Computed values

ordered Sn0.5Si0.5O2 (Pmma, no. 51), in the unit cell of GeSiO4 / PBE0@PBE / calculated Eg (direct) 6.437 eV
Br2Cs4FH (Cmmm, no. 65) / PBE / effective mass of electrons 0.76 m₀
BrClH2Sr2 (P4mm, no. 99), at a pressure of 8 GPa / GLLB-SC / calculated band gap 5.9 eV
AlO3V (R-3, no. 148), (0001) biaxial strain, ε = -1.5% / optB86b-vdW (remark: doubtful: the average over energy may be far from the value at the Fermi level itself, and can even change the other way) / average DOS within approximately ±0.2 eV of the Fermi level 0.490 states/eV per atom
IrPt (R-3m, no. 166) / vdW-DF-C09 / average DOS within approximately ±0.2 eV of the Fermi level 1.331 states/eV per atom / Fermi velocity averaged over the Fermi surface 4.851 10⁵ m/s
ordered CdS0.75Te0.25 (Amm2, no. 38), (010) biaxial strain, ε = +1% / PBE / lattice parameter a 4.362 Å / unit cell dimension b 8.568 Å / cell length c 12.32 Å / theoretical density 4.859 g/cm^3 / average nearest-neighbor distance 2.614 Å / smallest first-neighbour distance of sulfur 2.561 Å
CuMn4O8 (R-3m) / PET-OMat-S (machine-learned potential) / V/N 12 Å³ per atom
ordered Ge0.25Si0.75O2 (C2, no. 5), uniaxial strain ∥ [100]: -2.4% / rigid-ion Morse (force field) / strain energy per atom 1.125 meV per atom / uniaxial stress (tension positive) -1.034 GPa
WC-type NNb, (0001) biaxial strain, ε = +1% / PET-MAD-S 1.6 (machine-learned potential) / V/N 11 Å³ per atom [experiment: unstrained NNb (P-6m2): volume = 10.44 Å³/atom (diffraction)]
HfMg4O8Sn (P2/m, no. 10) / PBEsol / effective mass of electrons 0.39 m₀
FeRuV2 (P4/mmm, no. 123) / PBEsol / lattice parameter a 2.923 Å / cell length c 5.776 Å / theoretical density 8.708 g/cm^3 / average nearest-neighbor distance 2.498 Å / smallest first-neighbour distance of iron 2.474 Å / distance from iron to the furthest atom in its first coordination sphere 2.474 Å
HfSnSi2O8 (Immm) / SevenNet-0 (machine-learned potential) / formation enthalpy -2.5 eV atom⁻¹